First-principles data

In₂GaAl₃P₆ (P-4m2, no. 115) / r2SCAN / hole conductivity effective mass (directional harmonic mean) 0.290 m0
Na₂LiS₃ (Amm2, no. 38), +2% biaxial strain in (001), no Poisson relaxation / HSE06 / calculated lowest direct bandgap 2.749 eV
NiGa₂O₄ (R3m, no. 160), under uniaxial strain of +2.25% in the [0001] direction / PBEsol / magnetic moment 0.00 Bohr magnetons per atom
LaH2F (P6/mmm), -2% uniaxial strain along [11-20] / MS2 / E_strain 2.478 meV per atom / σ (uniaxial, tension positive) -2.105 GPa
AlB₂N₂P (Cm, no. 8) / PBE+D3(BJ) / Voigt–Reuss–Hill shear modulus 50.21 GPa / E_VRH 124.7 GPa / Poisson's ratio (Voigt–Reuss–Hill average) 0.242 / polycrystalline longitudinal sound velocity 7.895 km/s / shear sound speed (polycrystalline) 4.605 km/s
Li₄TiO₄ (Cmcm, no. 63), under uniaxial strain of +1% in the [001] direction / PET-OMat-S+D3(BJ) (machine-learned potential) / E_strain 0.383 meV per atom / σ (uniaxial, tension positive) 1.232 GPa
cubic SrTiO₃, under an applied pressure of 5 GPa / HSEsol / calculated lowest direct bandgap 3.657 eV [experiment: SrTiO3 (Pm-3m) at ambient pressure: smallest direct gap 3.85 eV (spectroscopic ellipsometry at room temperature)]
Ni9Al3C (P4/mmm), at 3 GPa / MACE-MPA-0 (machine-learned potential) / cell volume per atom 10.9 Å³ per atom
Al6P3As2Sb (Cm) / r2SCAN / hole conductivity effective mass (directional harmonic mean) 0.305 m0
Fe₅B₂Si (I4/mcm, no. 140), biaxial ε∥ = -0.8%, (001) plane / PBE / relative change in the (001) interplanar spacing 0.800 %
Al₆PAs₂Sb₃ (Pm, no. 6) / PET-MAD-S 1.6 (machine-learned potential) / incompressibility 60 GPa
Al2PBi (R3m), on the lattice of Al2PSb / PBEsol / DOS near EF (about ±0.2 eV) 0.076 states/eV per atom / Voigt–Reuss–Hill shear modulus 27.94 GPa / E_VRH 73.81 GPa / single-crystal elastic constant C11 108.5 GPa / single-crystal elastic constant C12 50.29 GPa / single-crystal elastic constant C13 42.66 GPa